Computed values

Formula & Space group & Case & experimental value & Functional & Remark & Result \\
\hline
BaHfZn2 & P4/mmm & -1% uniaxial strain along [110] & - & DFT (PBE) & - & density of states within about 0.2 eV of the Fermi level 0.613 states/eV per atom; mean Fermi velocity 4.142 10⁵ m/s; energy relative to the unstrained cell 0.787 meV/atom; uniaxial stress, positive in tension -0.716 GPa \\
trigonal Sn2Si4C3Ge3 & P3m1, trigonal & - & - & DFT-LDA & doubtful: it includes the strain energy of another functional's geometry & energy of formation 0.35 eV/atom \\
CaCu5-type YCu5 & P6/mmm, hexagonal & -0.5% biaxial strain in the (0001) plane & unstrained YCu5 (P6/mmm): volume 14.76 Å³/atom (diffraction) & r2SCAN meta-GGA & - & volume 14.5 Å³/atom \\
tetragonal tin zinc oxide SnZnO2 & P4mm, tetragonal & - & - & PBE+D3(BJ) & - & lattice constant a 3.888 Å; lattice constant c 4.436 Å; density 5.351 g/cm³; mean distance to the nearest neighbour 2.075 Å \\
Zr3WGe3Si5 & P2 & - & - & DFT-LDA & - & density of states within about 0.4 eV of the Fermi level 0.291 states/eV per atom \\
rutile (titanium(IV) oxide) & - & -3% biaxial strain in the (001) plane & unstrained TiO2 (anatase, I41/amd): electron mass 1 m_e (smallest effective mass, slightly oxygen-deficient) & GFN1-xTB (tight binding) & - & mean electron mass 1.03 m_e \\
tetragonal K2SbNbO6 & P4/mmm, tetragonal & -0.8% biaxial strain in the (001) plane & - & DFT (PBEsol) & - & volume 12.5 Å³/atom \\
epsilon-Hf3N2 & - & -1% biaxial strain in the (0001) plane & - & DFT (PBEsol) & - & density of states within about 0.2 eV of the Fermi level 0.352 states/eV per atom; energy relative to the unstrained cell 3.895 meV/atom; mean in-plane stress, positive in tension -4.584 GPa \\